Calculated properties

PBE run on Si₃Ge₂Sn (P3m1), -1% uniaxial strain along [1-100] finished: a-axis length = 4.031 angstrom, c lattice constant = 10.03 angstrom, theoretical density = 4.070 g/cc, nearest-neighbor distance averaged over all atoms = 2.447 angstrom, shortest Ge–X distance (X in the first shell) = 2.402 angstrom, longest Ge–X distance (X = first-shell neighbor) = 2.572 angstrom
PBE run on TiVGeSi3 (C2), -3.6% uniaxial strain along [100] finished: a-axis length = 4.587 angstrom, b = 8.276 angstrom, c lattice constant = 4.871 angstrom, theoretical density = 5.198 g/cc, nearest-neighbor distance averaged over all atoms = 2.521 angstrom, shortest Ti–X distance (X in the first shell) = 2.542 angstrom
PBE run on Ta₃NbWMo₃ (Cmm2), +1% biaxial strain in the (001) plane finished: a-axis length = 3.267 angstrom, b = 4.679 angstrom, c lattice constant = 17.84 angstrom, theoretical density = 13.49 g/cc, nearest-neighbor distance averaged over all atoms = 2.760 angstrom, shortest Nb–X distance (X in the first shell) = 2.761 angstrom
PBE run on ScInN₂ (R-3m), +1% biaxial strain in the (10-10) plane finished: a-axis length = 3.280 angstrom, c lattice constant = 15.92 angstrom, theoretical density = 6.258 g/cc, nearest-neighbor distance averaged over all atoms = 2.281 angstrom, shortest Sc–X distance (X in the first shell) = 2.262 angstrom, longest Sc–X distance (X = first-shell neighbor) = 2.287 angstrom
PBE run on ZnAl₆SiN₈ (Pm) finished: a-axis length = 5.024 angstrom, b = 6.296 angstrom, c lattice constant = 5.386 angstrom, theoretical density = 3.582 g/cc, nearest-neighbor distance averaged over all atoms = 1.846 angstrom, conventional-cell β = 90.07 deg
PBEsol run on BPO4 (P1), -2% biaxial strain in the (001) plane finished: a-axis length = 4.370 angstrom, b = 4.434 angstrom, c lattice constant = 10.26 angstrom, theoretical density = 3.014 g/cc, nearest-neighbor distance averaged over all atoms = 1.460 angstrom, shortest O–X distance (X in the first shell) = 1.338 angstrom [experiment: unstrained BPO4 (high-cristobalite type, I-4): density = 2.802 g/cm³ (X-ray density)]
PBEsol run on pyrochlore In₂Ge₂O₇ finished: a-axis length = 9.766 angstrom, theoretical density = 6.944 g/cc, nearest-neighbor distance averaged over all atoms = 1.953 angstrom, shortest In–X distance (X in the first shell) = 2.114 angstrom, longest In–X distance (X = first-shell neighbor) = 2.114 angstrom
PBEsol run on ZnSnO₃ (C2/m), -1% uniaxial strain along [010] finished: a-axis length = 12.93 angstrom, b = 3.208 angstrom, c lattice constant = 6.073 angstrom, theoretical density = 6.306 g/cc, nearest-neighbor distance averaged over all atoms = 1.959 angstrom, shortest O–X distance (X in the first shell) = 1.911 angstrom
PBEsol run on WMoSi₄ (P2), -0.8% biaxial strain in the (010) plane finished: a-axis length = 6.534 angstrom, b = 4.597 angstrom, c lattice constant = 7.864 angstrom, theoretical density = 8.270 g/cc, nearest-neighbor distance averaged over all atoms = 2.538 angstrom, shortest Si–X distance (X in the first shell) = 2.531 angstrom
PBEsol run on Li2CoCl4 (Cmmm), +1% uniaxial strain along [010] finished: a-axis length = 7.190 angstrom, b = 10.15 angstrom, c lattice constant = 3.452 angstrom, theoretical density = 2.830 g/cc, nearest-neighbor distance averaged over all atoms = 2.430 angstrom, shortest Co–X distance (X in the first shell) = 2.394 angstrom [experiment: Li2CoCl4 (low temperature orthorhombic, Cmmm): a = 7.139, b = 10.19, c = 3.594 Å (3.5 K, neutron powder diffraction, on the paper's own axes)]
r2SCAN run on Ba₂Bi₂O₅ (P2₁/c), +1.2% biaxial strain in the (001) plane finished: a-axis length = 7.505 angstrom, b = 7.634 angstrom, c lattice constant = 6.088 angstrom, theoretical density = 7.473 g/cc, nearest-neighbor distance averaged over all atoms = 2.222 angstrom, shortest Bi–X distance (X in the first shell) = 2.077 angstrom [experiment: Ba2Bi2O5 (P21/c): a = 7.341, b = 7.579, c = 6.072 Å (synchrotron X-ray and neutron powder diffraction, on the paper's own axes)]
PBE run on NaBi (P4/mmm) finished: a-axis length = 3.443 angstrom, c lattice constant = 4.911 angstrom, theoretical density = 6.617 g/cc, nearest-neighbor distance averaged over all atoms = 3.443 angstrom [experiment: a = 3.46 Å (tetragonally distorted CsCl (AuCu type), CsCl-like cell, one formula unit), density = 6.65 g/cm³ (X-ray)]
rVV10 run on CdSnO₂ (P4/nmm), at 1.5 GPa finished: a-axis length = 4.070 angstrom, c lattice constant = 7.908 angstrom, theoretical density = 6.671 g/cc, nearest-neighbor distance averaged over all atoms = 2.249 angstrom, shortest O–X distance (X in the first shell) = 2.230 angstrom, longest O–X distance (X = first-shell neighbor) = 2.306 angstrom
LDA run on La₂S₃ (Pnma) finished: a-axis length = 7.426 angstrom, b = 4.092 angstrom, c lattice constant = 15.51 angstrom, theoretical density = 5.271 g/cc, nearest-neighbor distance averaged over all atoms = 2.844 angstrom, shortest La–X distance (X in the first shell) = 2.830 angstrom [experiment: a = 7.66, b = 4.22, c = 15.95 Å (diffraction, on the paper's own axes), density = 4.9 g/cm³ (α, pycnometry)]
PBE run on PbSi₄C₅ (R3m) finished: a-axis length = 3.218 angstrom, c lattice constant = 40.00 angstrom, theoretical density = 5.272 g/cc, nearest-neighbor distance averaged over all atoms = 1.915 angstrom, shortest C–X distance (X in the first shell) = 1.836 angstrom, longest C–X distance (X = first-shell neighbor) = 1.959 angstrom
PBE run on MnCoPd₂ (Pmmm), -0.5% uniaxial strain along [001] finished: a-axis length = 2.767 angstrom, b = 3.743 angstrom, c lattice constant = 5.435 angstrom, theoretical density = 9.638 g/cc, nearest-neighbor distance averaged over all atoms = 2.676 angstrom, shortest Mn–X distance (X in the first shell) = 2.710 angstrom
rVV10 run on alpha-GeSe (Pnma), -1% biaxial strain in the (100) plane finished: a-axis length = 11.36 angstrom, b = 3.912 angstrom, c lattice constant = 4.440 angstrom, theoretical density = 5.103 g/cc, nearest-neighbor distance averaged over all atoms = 2.619 angstrom, shortest Ge–X distance (X in the first shell) = 2.619 angstrom [experiment: GeSe (Pnma): a = 10.818, b = 3.833, c = 4.388 Å (powder XRD, on the paper's own axes); unstrained GeSe (orthorhombic, Pnma): density = 5.52 g/cm³]
PBEsol run on Ti₂SiGe (P2₁/m) finished: a-axis length = 5.022 angstrom, b = 3.633 angstrom, c lattice constant = 13.42 angstrom, theoretical density = 5.420 g/cc, nearest-neighbor distance averaged over all atoms = 2.500 angstrom, conventional-cell β = 100.4 deg
PBEsol run on GeTiO4 (P-3m1) finished: a-axis length = 5.742 angstrom, c lattice constant = 18.98 angstrom, theoretical density = 2.261 g/cc, nearest-neighbor distance averaged over all atoms = 1.753 angstrom, shortest Ge–X distance (X in the first shell) = 1.737 angstrom, longest Ge–X distance (X = first-shell neighbor) = 1.741 angstrom
PBE run on SnGeO₄ (P2₁/c), -1.5% biaxial strain in the (100) plane finished: a-axis length = 5.574 angstrom, b = 4.623 angstrom, c lattice constant = 5.473 angstrom, theoretical density = 6.476 g/cc, nearest-neighbor distance averaged over all atoms = 1.933 angstrom, shortest Ge–X distance (X in the first shell) = 1.895 angstrom
PBEsol run on LiMnPO4 (Pnma), +1.5% uniaxial strain along [001] (remark: not the ground state) finished: a-axis length = 10.34 angstrom, b = 6.063 angstrom, c lattice constant = 4.790 angstrom, theoretical density = 3.469 g/cc, nearest-neighbor distance averaged over all atoms = 1.711 angstrom, shortest O–X distance (X in the first shell) = 1.536 angstrom [experiment: LiMnPO4 (olivine, Pnma): a = 10.456 Å (powder XRD, on the paper's own axes); unstrained LiMnPO4 (Pnma): density = 3.4 g/cm³ (theoretical (crystallographic) density)]
PBEsol run on ZrTaC₂ (Pmm2), -2.25% biaxial strain in the (001) plane finished: a-axis length = 3.145 angstrom, b = 4.435 angstrom, c lattice constant = 9.800 angstrom, theoretical density = 10.80 g/cc, nearest-neighbor distance averaged over all atoms = 2.218 angstrom, shortest C–X distance (X in the first shell) = 2.218 angstrom
PBEsol run on Pb4SSe2Te (Pmm2), at 4.5 GPa finished: a-axis length = 4.240 angstrom, b = 11.98 angstrom, c lattice constant = 4.240 angstrom, theoretical density = 8.842 g/cc, nearest-neighbor distance averaged over all atoms = 2.932 angstrom, shortest Pb–X distance (X in the first shell) = 2.847 angstrom
PBEsol run on Ga₃V₃N₈ (Pm), +1.5% uniaxial strain along [001] finished: a-axis length = 7.690 angstrom, b = 3.175 angstrom, c lattice constant = 8.080 angstrom, theoretical density = 4.489 g/cc, nearest-neighbor distance averaged over all atoms = 1.821 angstrom, shortest Ga–X distance (X in the first shell) = 1.892 angstrom
PBE run on tetragonal LaC₂, at 4 GPa finished: a-axis length = 3.886 angstrom, c lattice constant = 6.516 angstrom, theoretical density = 5.500 g/cc, nearest-neighbor distance averaged over all atoms = 1.733 angstrom, shortest C–X distance (X in the first shell) = 1.295 angstrom, longest C–X distance (X = first-shell neighbor) = 1.295 angstrom [experiment: LaC2 (CaC2 type, I4/mmm) at ambient pressure: density = 5290 kg/m³; LaC2 (body-centred tetragonal, I4/mmm) at ambient pressure: a = 3.94, c = 6.572 Å]
PBEsol run on CSi₇ (Cm), +1.5% biaxial strain in the (001) plane finished: a-axis length = 12.32 angstrom, b = 3.682 angstrom, c lattice constant = 6.285 angstrom, theoretical density = 2.474 g/cc, nearest-neighbor distance averaged over all atoms = 2.141 angstrom, shortest C–X distance (X in the first shell) = 1.923 angstrom
PBE run on Mo₃IrO₈ (R-3), -1.6% biaxial strain in the (0001) plane finished: a-axis length = 6.942 angstrom, c lattice constant = 8.741 angstrom, theoretical density = 8.303 g/cc, nearest-neighbor distance averaged over all atoms = 2.016 angstrom, shortest Mo–X distance (X in the first shell) = 2.008 angstrom, longest Mo–X distance (X = first-shell neighbor) = 2.045 angstrom
PBE run on Ba₂ZrTiO₆ (P4/mmm) finished: a-axis length = 4.153 angstrom, c lattice constant = 8.235 angstrom, theoretical density = 5.960 g/cc, nearest-neighbor distance averaged over all atoms = 2.200 angstrom, minimum nearest-neighbour distance for Ti = 1.962 angstrom
rVV10 run on WMoO₆ (Pmc2₁), +1% uniaxial strain along [010] finished: a-axis length = 3.739 angstrom, b = 3.914 angstrom, c lattice constant = 14.13 angstrom, theoretical density = 6.037 g/cc, nearest-neighbor distance averaged over all atoms = 1.789 angstrom, shortest Mo–X distance (X in the first shell) = 1.686 angstrom
PBEsol run on Hf₂N (P4₂/mnm), +1.5% biaxial strain in the (001) plane finished: a-axis length = 5.367 angstrom, c lattice constant = 3.197 angstrom, theoretical density = 13.38 g/cc, nearest-neighbor distance averaged over all atoms = 2.225 angstrom, shortest Hf–X distance (X in the first shell) = 2.225 angstrom, longest Hf–X distance (X = first-shell neighbor) = 2.248 angstrom
PBEsol run on TiNbSi₂ (Immm), +1% biaxial strain in the (001) plane finished: a-axis length = 3.572 angstrom, b = 4.519 angstrom, c lattice constant = 7.430 angstrom, theoretical density = 5.453 g/cc, nearest-neighbor distance averaged over all atoms = 2.564 angstrom, shortest Si–X distance (X in the first shell) = 2.552 angstrom
PBE run on NbWO₄ (Cmmm), at 2 GPa finished: a-axis length = 7.023 angstrom, b = 7.085 angstrom, c lattice constant = 2.788 angstrom, theoretical density = 8.156 g/cc, nearest-neighbor distance averaged over all atoms = 2.003 angstrom